Computed values

r²SCAN run on SrCaCr2O8 (space group I-4m2) finished: electron effective mass = 1.50 m_0
r²SCAN run on Cu2Si (space group C2/m, No. 12) finished: unscreened Drude plasma energy = 6.34 eV, minimum principal-axis bare plasma energy ħω_p,min = 5.53 eV, lowest plasmon energy = 18.19 eV, LSPR quality factor −ε′/ε″ (λ = 633 nm) = 0.25, solar absorptance of an opaque sample = 33 %, VLT (10 nm film) = 18 %
r²SCAN run on Ba8Ag2Ga (space group Cm, No. 8) finished: formation energy = -0.12 eV per atom
r²SCAN+rVV10 run on In4AsSe3 (space group I4/mmm, No. 139) finished: V/N = 24.0 Å³ per atom
r²SCAN run on LaPt5Ga2 (space group Immm) finished: absorption cross section per unit volume of a small sphere in water from 400 to 700 nm = 14 μm²/μm³, absorption cross section per unit volume of a small sphere in water from 700 to 1350 nm = 4.5 μm²/μm³
r²SCAN run on Ca2LaGaN (space group P4/mmm, No. 123) finished: calculated bandgap energy = 0.00 eV
r²SCAN run on SrPt2AlSn (space group P21/m, No. 11) finished: main component V_zz of the EFG tensor at Sr = -1.47 ×10²¹ V/m², strontium electric field gradient (EFG) asymmetry parameter = 0.89, magnitude of the Sr quadrupole coupling constant = 10.9 MHz, Sr NQR frequency ν_NQR (highest line) = 1.69 MHz, main component V_zz of the EFG tensor at Al = 0.58 ×10²¹ V/m², aluminum electric field gradient (EFG) asymmetry parameter = 0.02
r²SCAN+rVV10 run on C16H14CdO7 (space group P-1, No. 2) finished: C24 = 1.3 GPa, C25 = -2.3 GPa, C26 = 1.4 GPa, C34 = 2.7 GPa, C35 = -44.9 GPa, C36 = 1.5 GPa
r²SCAN run on NbPt5Zn4 (space group P4/mmm, No. 123) finished: Re(ε) at 633 nm = -8.0, Im(ε) at 633 nm = 19
r²SCAN run on TbNi4B (space group P6/mmm, No. 191) finished: interband ε_2 at 3 eV = 11, interband ε_2 at 5 eV = 6.6
r²SCAN + spin-orbit coupling run on Na2BaSnS4 (space group I-42m) finished: VB spin splitting = 0.00 meV, conduction-band spin splitting Δ_c = 0.00 meV
r²SCAN run on HfTiO4 (space group Cmmm) finished: E above hull = 61 meV/atom, E_coh per atom = 7.24 eV per atom, density = 7.01 g/cc, formation enthalpy with spin-orbit coupling = -3.502 eV per atom [experiment: HfTiO4 (Pbcn): density = 7.21 g/cm³; HfTiO4 (orthorhombic alpha-PbO2 type, disordered, Pbcn): formation enthalpy = -2034 kJ/mol (powder, 298 K, oxide-melt solution calorimetry with tabulated oxide enthalpies)]
r²SCAN run on Sr2ErRuO6 (space group P21/c, No. 14) (remark: 4f levels left out; 4f moments left out) finished: band-gap shift per unit pressure = -4.9 meV/GPa, calculated change in band gap per unit volumetric strain = 0.76 eV, calculated direct-gap volume deformation potential a_V = 0.66 eV, relative change in magnetic moment per unit volumetric strain, (dM/M)/(dV/V) = 0.11, B = 155 GPa
r²SCAN run on MgScSe2 (space group R-3m) finished: reflectance (λ = 450 nm) = 19 %, reflectance (λ = 550 nm) = 13 %, reflectance (λ = 633 nm) = 10 %, reflectance (λ = 650 nm) = 11 %
r²SCAN+rVV10 shifted to the HSE06 gap run on MgMnSe2 (space group R3m, No. 160) finished: direct absorption onset at α = 1 μm⁻¹ = 3.28 eV, calculated E_onset − E_g = 0.09 eV, direct absorption onset at α = 10 μm⁻¹ = 3.71 eV, direct absorption coefficient at 589 nm = 0.00 per μm, η_max of an ideal 0.5 μm thick solar cell (direct transitions only) = 2.3 %
r²SCAN run on Ti3MoCo2 (space group P4/mmm, No. 123) finished: formation energy = -0.27 eV per atom
r²SCAN run on NaCuHfSeS2 (space group Cmcm, No. 63) finished: main component V_zz of the EFG tensor at Na = 0.30 ×10²¹ V/m², sodium electric field gradient (EFG) asymmetry parameter = 0.04, magnitude of the Na quadrupole coupling constant = 0.758 MHz, Na NQR frequency ν_NQR (highest line) = 0.379 MHz, main component V_zz of the EFG tensor at Cu = 1.29 ×10²¹ V/m², copper electric field gradient (EFG) asymmetry parameter = 0.37
r²SCAN shifted to the HSE06 gap run on Hg2PdNpO6 (space group C2/m, No. 12) finished: calculated E_onset − E_g = 0.40 eV, direct absorption onset at α = 10 μm⁻¹ = 3.34 eV, direct absorption coefficient at 589 nm = 0.00 per μm, η_max of an ideal 0.5 μm thick solar cell (direct transitions only) = 7.2 %
r²SCAN run on Ba6Au3F (space group Cmc21) finished: ω_p = 1.43 eV, root mean square (RMS) electron velocity on the Fermi surface = 1.79 ×10⁵ m/s, ρλ = 46.3 ×10⁻¹⁶ Ω m², lowest plasma frequency ω_p = 1.32 eV, highest plasma frequency ω_p in any direction = 1.60 eV, resistivity × MFP along the best axis = 37.7 ×10⁻¹⁶ Ω m²
r²SCAN+rVV10 run on Tl5BiS4 (space group C2/m) finished: bulk modulus B_0 = 27 GPa
r²SCAN run on Hf3Mo3AsP2 (space group P-62m) finished: Hf-5d N(E_F) per eV per Hf atom = 0.23, Mo-4d N(E_F) per eV per Mo atom = 0.73, As-4s N(E_F) per eV per As atom = 0.017, As-4p N(E_F) per eV per As atom = 0.050, P-3p N(E_F) per eV per P atom = 0.096
r²SCAN+U run on Mg30CoAlO32 (space group P4/mmm, No. 123) finished: m(Co) = 1.83 μ_B
r²SCAN run on YCrOTe2 (space group C2/m, No. 12) finished: mean atoms-in-molecules (AIM) charge on Y = 2.08 e, mean atoms-in-molecules (AIM) charge on Cr = 1.12 e, mean atoms-in-molecules (AIM) charge on O = -1.42 e, mean atoms-in-molecules (AIM) charge on Te = -0.89 e
r²SCAN run on ThRhSiH (space group P4/nmm, No. 129) finished: mean imaginary part of the interband dielectric function from 800 to 2500 nm = 22